A Nb(Mo) center in MoReS2Te2 in Imm2 (1 in every 4 substituted) was studied in DFT (r2SCAN), where its DOS within ~0.4 eV of E_F equals 0.433 states/eV per atom. Co3PdSi4 in R3 was studied in DFT-PBEsol, where its unit-cell edge length a equals 6.322 Å and its c equals 7.874 Å. Within optB88-vdW, the (001) surface of TiNbN2 in I41/amd (6.4 Å film) (remark: doubtful) is found to have a vacuum work function of 3.20 eV. TiRuO4 in P-421m was studied in DFT-PBE, where its incompressibility equals 232 GPa. Ta4Mo2SiCN4 in Imm2 was studied in DFT-PBEsol, where its DOS within ~0.4 eV of E_F equals 0.354 states/eV per atom. Within DFT-PBE, a Zn(Al) center in AlB2P3 in P3m1 (1 in every 4 substituted) is found to have a substitution energy E_sub of 0.29 eV. The (001) surface of CsSbO2 in C2/c (7.1 Å thick film) was studied in DFT-PBEsol, where its conduction band minimum below the vacuum level equals 1.93 eV. Within DFT-PBE, a (110)-oriented film of NaLaO2 (around 8 angstroms thick, outermost lanthanum swapped out for dysprosium) is found to have an E_vac − E_VBM of 2.87 eV. A V(Rb)[0] center (4-fold site) in Rb2SnO2 in P2_12_12_1 (40 atoms per supercell) was studied in DFT-PBE, where its avg. 1NN radial relaxation around the defect (+ outward, − inward) equals 0.140 Å and its maximum displacement of a host atom from its unrelaxed position equals 0.531 Å. A free-standing 2D crystal of orthorhombic GeSe (1L) was studied in DFT (LDA), where its conduction band minimum below the vacuum level equals 3.59 eV. Measurements on GeSe (Pnma) find an electron affinity of 4.27 eV (ionisation energy less the band gap). Within AM05, the (010) surface of Ge2Sb2Te5 in Cm (6.0 Å film) (remark: doubtful: it includes the strain energy of another functional's geometry) is found to have a surface formation energy of 0.12 J/m2. Within DFT-PBE, the (110) surface of TaVC2 in P4/mmm (8.7 Å thick film) is found to have a DOS within ~0.2 eV of E_F of 0.540 states/eV per atom. MgZn3S4 in P3m1 was studied in RPBE (remark: doubtful: it includes the strain energy of another functional's geometry), where its formation enthalpy equals -0.85 eV per atom. The (010) surface of LiCoF4 in P2_1/c (7.2 Å thick film) was studied in r2SCAN+rVV10 (remark: not the ground state), where its max. atomic spin moment m_s equals 2.929 μB. The (111) surface of vacancy-ordered double perovskite Cs2SnCl6 (6.2 Å thick film) was studied in HSE06@PBE, where its conduction band minimum below the vacuum level equals 3.44 eV. A sheet of PbSiAs2 in R3m (1 layer) was studied in PBE+D3(BJ) (remark: doubtful), where its E_vac − E_VBM equals 3.79 eV. Within WC, the (110) surface of zinc-blende GaSb in F-43m (8.6 Å thick film) is found to have an E_vac − E_VBM of 4.54 eV. In the lab, it shows an ionisation energy of 4.76 eV (single crystal, (110) face, photoelectric threshold). The (11-20) surface of Sn4C3Ge in R3m (3.8 Å thick film) was studied in DFT-PBE, where its E_vac − E_VBM equals 4.81 eV. The (11-20) surface of CdSnAs2 in R-3m (4.0 Å film) was studied in RPBE (remark: doubtful: it includes the strain energy of another functional's geometry), where its surface formation energy equals 0.04 J/m2. The (110) surface of rock-salt SnSe (10.5 Å thick film) was studied in rev-vdW-DF2, where its theoretical E_gap equals 0.00 eV. Experimentally, bulk SnSe (orthorhombic, Pnma) has a band gap of 0.9 eV. The (11-20) surface of FeCoNi in P3m1 (3.8 Å thick film) was studied in DFT-PBE, where its vacuum work function equals 4.31 eV. Within optB88-vdW, a (110) film of CoSi2 (about 9 Å thick, with V for the outermost Si) is found to have a vacuum work function of 4.86 eV. A Hf(Ta) center in TaW2Si6 in C2/m (1 in every 5 substituted) was studied in rVV10 (remark: doubtful: it includes the strain energy of another functional's geometry), where its substitution energy E_sub equals 0.29 eV. Within DFT-PBEsol, Na3LiNb4O12 in R3 is found to have a mean atomic volume of 11.7 Å^3/atom. Within DFT-PBE, the (001) surface of fcc In (7.2 Å thick film) (remark: doubtful) is found to have a mean distance to the closest neighbouring atom of 3.347 Å. Within MACE-MPA-0 (machine-learned potential), the (10-10) surface of TaN in P6_3/mmc (7.7 Å thick film) is found to have a surface formation energy of 1.87 J/m2. A Ga(Al)[0] center in ordered Ga0.5Al0.5P in R3m (28 atoms per supercell) was studied in DFT-PBEsol, where its avg. 1NN radial relaxation around the defect (+ outward, − inward) equals -0.006 Å and its maximum displacement of a host atom from its unrelaxed position equals 0.006 Å. A Cu(Co) center (site 3 of 3) in Co3Pd in Pmm2 (doped with 8.33% copper) was studied in DFT (LDA), where its unit-cell edge length a equals 2.549 Å, its length of lattice vector b equals 4.037 Å, its c equals 4.386 Å, its average of the 12 shortest interatomic distances from the doping site equals 2.533 Å and its change in cell volume per atom equals 0.554 %. The (001) surface of beta-Bi2O3 (11.1 Å thick film) was studied in optB88-vdW, where its E_vac − E_VBM equals 6.87 eV. A V(Se)[0] center in PtSeTe in P3m1 (27-atom supercell, referenced to the pure elements) was studied in optB88-vdW (remark: doubtful: it includes the strain energy of another functional's geometry), where its formation enthalpy equals 1.67 eV. Within DFT-PBE, a V(Si)[0] center (next to 4 Co) in Co2NiSi6 in I4/mmm (45 atoms per supercell) is found to have an avg. 1NN radial relaxation around the defect (+ outward, − inward) of -0.117 Å and a maximum displacement of a host atom from its unrelaxed position of 0.117 Å. Within HSE06@PBE, the (001) surface of chlorargyrite (AgCl) (8.4 Å thick film) is found to have a conduction band minimum below the vacuum level of 4.09 eV. Measurements on AgCl (Fm-3m) find an electron affinity of 3 eV.